According to PBEsol, CaCu2Sn2 (#139) has a cell volume per atom of 20.9 Å3/atom.
According to HSE06+D3, CH3SiNO (Pnma) (-2% biaxial strain in the (001) plane) has a cell volume per atom of 12.9 Å3/atom.
According to LDA, In2B2Al3As7 (#160) (-1% isotropic strain within the (0001) plane) has a cell volume per atom of 20.8 Å3/atom.
According to SevenNet-0 (machine-learned potential), AuSeO3 (#11) has a cell volume per atom of 14.4 Å3/atom.
At the r2SCAN+rVV10 level, Ru2CoAl2 (I4/mmm) shows a cell volume per atom of 13.2 Å3/atom.
At the PBEsol level, Fe3Pt2Pd (#123) (parallel spin configuration) shows a cell volume per atom of 13.3 Å3/atom.
According to r2SCAN, Al6Sn5 (#167) has a cell volume per atom of 25.1 Å3/atom.
As measured, BaSnO3 (Pm-3m) has a volume of 13.87 Å³/atom (diffraction). According to PBEsol, BaSnO3 (#11) has a cell volume per atom of 20.8 Å3/atom.
At the LDA level, GeGaPSe (#156) shows a cell volume per atom of 21.9 Å3/atom.
At the AM05 level, Ag2CuSn (Fm-3m) shows a cell volume per atom of 17.1 Å3/atom.
At the PBEsol level, Ba2IrO4 (#139) (+2% isotropic strain within the (001) plane) shows a cell volume per atom of 15.5 Å3/atom.
At the HSE06 level, Nb5Pt (#12) shows a cell volume per atom of 17.3 Å3/atom.
At the SCAN+rVV10 level, Ti6PtIn (#200) (under 6 GPa pressure) shows a cell volume per atom of 15.9 Å3/atom.
At the PET-MAD-S 1.6 (machine-learned potential) level, β-Mn-type Mo3Al2C (uniaxial strain ∥ [111]: -1.6%) shows a cell volume per atom of 13.2 Å3/atom.
Measurements on unstrained Zn2TiO4 (P4322) find a volume of 10.81 Å³/atom (diffraction). At the HSE06 level, tetragonal Zn2TiO4 (+1.5% isotropic strain within the (001) plane) shows a cell volume per atom of 11.0 Å3/atom.
At the r2SCAN level, Mg2RuIn (#194) shows a cell volume per atom of 19.3 Å3/atom.
According to r2SCAN, Pb4S3 (#166) has a cell volume per atom of 27.4 Å3/atom.
At the PBEsol level, W2CoAl3 (#166) shows a cell volume per atom of 13.5 Å3/atom.
According to PBEsol, LaBiGeN2O2 (#156) has a cell volume per atom of 17.5 Å3/atom.
According to PET-OMat-S (machine-learned potential), KNiRhCl6 (#163) has a cell volume per atom of 26.3 Å3/atom.
At the PBEsol level, MAX-phase Ti2GaN (uniaxial strain ∥ [0001]: +1.5%) shows a cell volume per atom of 12.7 Å3/atom.
According to MACE-MPA-0 (machine-learned potential), HfZrMoN2 (#8) has a cell volume per atom of 13.2 Å3/atom.
According to PET-OMat-S (machine-learned potential), FeCoSi (P3m1) has a cell volume per atom of 10.9 Å3/atom.
According to r2SCAN, In4Al3As4Bi3 (#160) has a cell volume per atom of 29.9 Å3/atom.
According to r2SCAN, Mn3CoGa4 (#123) (remark: doubtful) has a cell volume per atom of 13.5 Å3/atom.
At the PET-MAD-S 1.6 (machine-learned potential) level, Sc3CuZn2CdSi2 (#38) shows a cell volume per atom of 17.0 Å3/atom.
When unstrained Bi2Se3 (R-3m) is measured, the volume is 28.38 Å³/atom (diffraction). At the PET-OMat-S+D3(BJ) (machine-learned potential) level, rhombohedral Bi2Se3 (R-3m) (-1.5% uniaxial strain along [1-100]) shows a cell volume per atom of 28.2 Å3/atom.
According to HSE06, CsNaBr2 (#129) (-1.5% isotropic strain within the (001) plane) has a cell volume per atom of 38.6 Å3/atom.
At the r2SCAN+rVV10 level, Mo2CrRuN4 (#156) (P3m1 ordering, 4% unlike pairs) shows a cell volume per atom of 9.5 Å3/atom.
At the GFN1-xTB (tight binding) level, Si2CN4 (#41) (uniaxial strain ∥ [010]: -0.5%) shows a cell volume per atom of 14.3 Å3/atom.
At the rev-vdW-DF2 level, CuCoCl3 (#36) shows a cell volume per atom of 20.9 Å3/atom.
According to CHGNet 0.3.0 (machine-learned potential), Hf6Co4Cu5Au (#38) (uniaxial strain ∥ [001]: -2.4%) has a cell volume per atom of 15.8 Å3/atom.